Simulation summary

crystal; symmetry; system; experimental value; theory; remark; result
magnesium peroxide; Cmcm, orthorhombic; -; MgO2 (Pa-3): optical gap 4.41 eV (nanostructure, UV-Vis absorption); DD-r2SCANH; -; computed direct band gap 7.001 eV
AuRb2As; Cmcm, orthorhombic; -; -; DFT-HSE06; -; "computed direct band gap 1.565 eV; orientationally averaged effective hole mass (harmonic average) 1.395 m_0; VRH shear modulus G 7.54 GPa; Hill-averaged Young's modulus 19.89 GPa; ν (Hill average) 0.320; polycrystalline P-wave velocity 2.282 km/s"
PdNa2H6; Fm-3m, cubic; -; -; DFT-r2SCAN; -; computed direct band gap 4.028 eV
aluminum tetraoxycarbide; Cmc21, orthorhombic; +1% biaxial strain in the (001) plane; -; MS-PBEl; -; computed direct band gap 4.327 eV
MgSrS2O8; R-3, rhombohedral; +3% biaxial strain in the (0001) plane; -; HISS; -; "computed direct band gap 9.221 eV; strain energy 8.038 meV/atom; mean in-plane stress (negative in compression) 3.498 GPa"
ZnCuAgGeTe4; I-4, tetragonal; -; -; DFT-HSE06; doubtful; computed direct band gap 0.340 eV
rocksalt lead selenide; -; -2.4% uniaxial strain along [111]; unstrained PbSe (rocksalt, Fm-3m): smallest direct gap 0.29 eV (300 K, direct); DFT-r2SCAN; -; computed direct band gap 0.622 eV
ZnCu2SiS2Te2; C2, monoclinic; -0.75% biaxial strain in the (001) plane; -; DFT-HSE06; -; "computed direct band gap 1.796 eV; strain energy 0.786 meV/atom; mean in-plane stress (negative in compression) -0.758 GPa"
GaInAg2S4; I-4, tetragonal; -; -; DFT-HSE06; -; computed direct band gap 1.853 eV
potassium azide; R-3m, rhombohedral; +6.75% shear strain between [1-100] and [11-20]; -; DD-RSH-CAM; -; computed direct band gap 8.292 eV
Ga3In3SSe5; Cm, monoclinic; +1.5% biaxial strain in the (001) plane, other dimensions held; -; HSE06+D3(BJ); -; "computed direct band gap 1.431 eV; strain energy 2.681 meV/atom; mean in-plane stress (negative in compression) 1.068 GPa"
CdBiS2I; C2/m; -; -; DFT (LDA); -; computed direct band gap 1.460 eV